PBEsol run on NiInCu₂ (space group I4̄m2, No. 119) finished: energy of formation = -0.03 eV/atom
r2SCAN run on SrClBr (space group R3̄m, No. 166), +1% biaxial strain in the (11-20) plane finished: static permittivity = 7.9
LAK run on Zr₂As (space group P6̄2m, No. 189) finished: energy of formation = -0.91 eV/atom
r2SCAN run on Cd4SeTe3 (space group Pmm2) finished: volume = 33.5 Å³/atom
LDA run on KAuSe₂ (space group P4/mbm, No. 127), -3% biaxial strain in the (100) plane finished: volume = 24.6 Å³/atom; vs experiment: unstrained KAuSe2 (P4/mbm): volume = 27.16 Å³/atom (diffraction)
r2SCAN run on MgGeAsP (space group I2₁2₁2₁, No. 24) finished: volume = 23.3 Å³/atom
HISS run on B5Bi2As2Sb (space group R3m) finished: calculated smallest direct gap = 1.573 eV, hole mass (harmonic mean over directions) = 0.193 m_e
OFR2 run on Ba₂TiGeO₆ (space group Fm3̄m, No. 225) (remark: doubtful) finished: hole mass (harmonic mean over directions) = 1.114 m_e
SevenNet-l3i5 (machine-learned potential) run on Au3Ag2 (space group C2/m) finished: volume = 18.1 Å³/atom
r2SCAN+SOC run on LaCuO3 (space group R-3c), +2.4% uniaxial strain along [0001], other dimensions held finished: density of states within about 0.2 eV of the Fermi level = 0.265 states/eV per atom, energy relative to the unstrained cell = 5.848 meV/atom, uniaxial stress, positive in tension = 6.617 GPa
r2SCAN run on Ca3IrAl3Si2 (space group P-62m) finished: resistivity from phonons at 300 K (in the basal plane) = 45.58 μΩ cm, resistivity from phonons at 300 K (along c) = 90.56 μΩ cm, electron-phonon coupling constant λ = 0.693, electrons' mean free path at 300 K = 3.771 nm
PET-OMat-S (machine-learned potential) run on BaAg₂GeSSe₃ (space group P1, No. 1) finished: energy of formation = -0.74 eV/atom
HSE06 run on CaO₂ (space group C2/c, No. 15), -4.5% biaxial strain in the (001) plane finished: calculated smallest direct gap = 5.210 eV
rev-vdW-DF2 run on BiNbO₄ (space group C2, No. 5), on the lattice of BiVO4 finished: calculated smallest direct gap = 3.489 eV; vs experiment: BiNbO4 (P-1): optical gap = 3.36 eV (at an unstated temperature, by diffuse reflectance, on a polycrystal)
r2SCAN run on monoclinic HfO₂ (space group P2₁/c, No. 14) finished: density = 10.10 g/cm³, mean distance to the nearest neighbour = 2.074 Å, lattice constant a = 5.114 Å, lattice constant b = 5.181 Å, lattice constant c = 5.295 Å, β of the conventional cell = 99.47 °; vs experiment: density = 10.3 g/cm³ (monoclinic, powder), a = 5.117, b = 5.175, c = 5.291 Å (on the paper's own axes)
PBEsol+SOC run on BaRaTe₆ (space group P4̄, No. 81) finished: energy of formation = -0.89 eV/atom
r2SCAN+D3(BJ) run on hexagonal Sb2Te (space group P-3m1), +0.8% uniaxial strain along [1-100] finished: lattice constant a = 4.330 Å, lattice constant c = 17.70 Å, density = 6.466 g/cm³, mean distance to the nearest neighbour = 2.980 Å, shortest distance from Te to its first shell of neighbours = 3.003 Å, longest distance from Te to its first shell of neighbours = 3.168 Å; vs experiment: unstrained Sb2Te (trigonal, P-3m1): a = 4.274, c = 17.652 Å
PBEsol run on NiAs-type SnCu (space group P6₃/mmc, No. 194), -1.2% biaxial strain in the (10-10) plane finished: density of states within about 0.2 eV of the Fermi level = 0.323 states/eV per atom, mean Fermi velocity = 11.62 10⁵ m/s, energy relative to the unstrained cell = 2.071 meV/atom, mean in-plane stress, positive in tension = -1.601 GPa
PET-MAD-S 1.6+D3(BJ) (machine-learned potential) run on GeAsSe (space group Pnna), -1.5% biaxial strain in the (001) plane finished: energy relative to the unstrained cell = 3.363 meV/atom, mean in-plane stress, positive in tension = -1.420 GPa
PBEsol+SOC run on FeAlO₄ (space group P2₁/c, No. 14), on the lattice of RuAlO4 finished: density of states within about 0.4 eV of the Fermi level = 0.356 states/eV per atom, largest spin moment on one atom = 2.118 μB, largest orbital moment on one atom, in size = 0.004 μB
BLYP run on infinite-layer SrCuO₂ (space group P4/mmm, No. 123) finished: volume = 14.3 Å³/atom
MS-PBEl run on PdO₂F (space group C222₁, No. 20) finished: calculated band gap = 0.00 eV
PBEsol run on RuAu₃ (space group P6̄m2, No. 187) finished: lowest optical phonon at the zone centre (negative if imaginary) = 31.49 cm⁻¹
PBEsol run on MoIr3 (space group P63/mmc), +1.2% biaxial strain in the (11-20) plane finished: volume = 14.4 Å³/atom; vs experiment: unstrained MoIr3 (P63/mmc): volume = 14.29 Å³/atom (diffraction)